Simulation summary

| formula | symmetry | system | method | remark | result | expt. |
|---|---|---|---|---|---|---|
| GaBN2 | P-6m2, No. 187 | - | LDA | - | electron band mass 0.53 m_e | - |
| Pd6GeSi2 | P-6 | -2.25% uniaxial strain along [0001], other dimensions held | GGA-PBE | - | average nearest-neighbor distance 2.487 Å; shortest Pd–neighbor distance in the first coordination shell 2.435 Å; longest center-to-vertex distance in the Pd coordination polyhedron 2.922 Å | - |
| LiFeSO4 | Cmcm | - | PBE+U | - | formation energy from the elements -1.63 eV/atom | - |
| LiTaO3 | Cmcm, No. 63 | - | MACE-MPA-0 (machine-learned potential) | - | V/N 14.8 A^3/atom | LiTaO3 (R3c): volume = 10.57 Å³/atom (293 K, diffraction) |
| TiTa2NbN4 | R3m | - | r2SCAN+SOC | doubtful: it includes the strain energy of another functional's geometry | formation energy from the elements -1.26 eV/atom | - |
| La4PdCuO8 | C2/m, No. 12 | - | GGA-PBE | - | mean bond length between the Cu site and its 6 nearest neighbours 2.102 Å | - |
| NbAs | I4_1md, No. 109 | +3.6% uniaxial deformation along [001], cell otherwise fixed | SevenNet-l3i5 (machine-learned potential) | without LO-TO splitting | highest phonon wavenumber at q = 0 (without LO–TO splitting) 230 1/cm | NbAs (I41md): highest zone-centre phonon = 268 cm⁻¹ (at room temperature, by Raman spectroscopy, on a single crystal) |
| SrPbHf2O6 | Amm2, No. 38 | -2.4% strain applied along the [010] axis | GGA-PBEsol | - | longest center-to-vertex distance in the O coordination polyhedron 2.160 Å; average strain perpendicular to the loading direction 0.513 % | - |
| NaLaHf2O6 | I-42m, No. 121 | - | LDA | - | directionally averaged hole effective mass (harmonic mean) 1.148 m_e | - |
| SnSiSSe3 | - | free-standing 2D crystal, ε_biax = +1.2% in plane | LDA | doubtful | work function φ 5.94 eV | - |
| NiTa2O6 | P-1, No. 2 | -1% isotropic strain within the (001) plane | GGA-PBEsol | - | V/N 12.0 A^3/atom | unstrained NiTa2O6 (P42/mnm): volume = 11.33 Å³/atom (diffraction) |
| NiCu | Cmmm, No. 65 | - | GGA-PBEsol | doubtful | near-Fermi-level density of states (DOS, window half-width ≈ 0.2 eV) 0.874 states/eV per atom | - |
| Li2Be2CSe | P4mm, No. 99 | - | PBE+D3 | - | calculated direct band gap 1.852 eV | - |
| ordered AlSb0.25As0.75 | P-43m, No. 215 | - | PET-OMAD-S (machine-learned potential) | - | formation energy from the elements -0.33 eV/atom | - |
| rutile SnO2 | - | - | MS2 | - | directionally averaged hole effective mass (harmonic mean) 1.409 m_e | - |
| YSc2P3 | P4/mmm, No. 123 | - | PET-MAD-S 1.6 (machine-learned potential) | - | V/N 20.3 A^3/atom | - |
| GeSi5 | Pmma, No. 51 | -2.4% uniaxial deformation along [010], cell otherwise fixed | Tersoff (force field) | - | strain-induced change in total energy 6.575 meV/atom; uniaxial stress (tension positive) -4.324 GPa | - |
| ordered PtGe0.125Si0.875 | Pm, No. 6 | - | MACE-MPA-0 (machine-learned potential) | - | lowest optical-branch frequency at the BZ center (negative for an imaginary mode) 19.20 1/cm | - |
| KTi2CP | P4mm, No. 99 | -0.75% isotropic strain within the (110) plane | GGA-PBEsol | - | (110) out-of-plane strain 0.272 % | - |
| TlRbH2 | P4/mmm, No. 123 | - | HSE | - | calculated direct band gap 1.699 eV | - |
| AuHO2 | - | free-standing 2D crystal, uniaxial strain of -0.75% parallel to the shortest primitive vector | r²SCAN | - | calculated E_gap 1.72 eV | - |
| CoPtGeSi | Pm, No. 6 | - | GGA-PBE | - | V/N 14.4 A^3/atom | - |
| PbCdSSe | P63mc | -2.25% uniaxial strain along [0001] | GGA-PBE | doubtful | mean high-frequency relative permittivity 8.431; orientationally averaged refractive index in the long-wavelength limit 2.904 | - |
| ordered Ga0.5Sc0.5N | P4/mmm, No. 123 | - | GGA-PBEsol | without LO-TO splitting | highest phonon wavenumber at q = 0 (without LO–TO splitting) 554 1/cm | - |
| InGaO3 | R-3, No. 148 | +0.8% strain applied along the [0001] axis | GGA-PBEsol | - | V/N 11.2 A^3/atom | unstrained InGaO3 (P63/mmc): volume = 11.42 Å³/atom (diffraction) |
| Y2O2Te | I4/mmm, No. 139 | +2% isotropic strain within the (001) plane | revPBE | - | electron band mass 1.68 m_e | - |
| α-Ta | - | under 20 GPa pressure | r2SCAN+rVV10 | - | V/N 16.5 A^3/atom | Ta (Im-3m) at ambient pressure: volume = 18.01 Å³/atom (diffraction) |
| MgZnGeSiO6 | R3, No. 146 | - | MACE-MPA-0 (machine-learned potential) | - | V/N 9.7 A^3/atom | - |
| ordered MoS0.5Se1.5 | - | free-standing 2D crystal | GFN1-xTB (tight binding) | - | calculated E_gap 1.28 eV | - |
| cohenite (Fe3C) | - | - | GGA-PBE | - | near-Fermi-level density of states (DOS, window half-width ≈ 0.4 eV) 0.858 states/eV per atom; spin polarisation near the Fermi level -19.65 %; max. atomic spin moment ms 2.001 μ_B | - |
| reidite (ZrSiO4) | I41/a | - | r²SCAN | - | electron band mass 3.80 m_e | - |
| HfMo2N3 | P-6m2, No. 187 | -1.5% isotropic strain within the (10-10) plane | PET-OMat-S (machine-learned potential) | - | strain-induced change in total energy 8.374 meV/atom; direction-averaged in-plane stress σip (positive for tension) -8.526 GPa | - |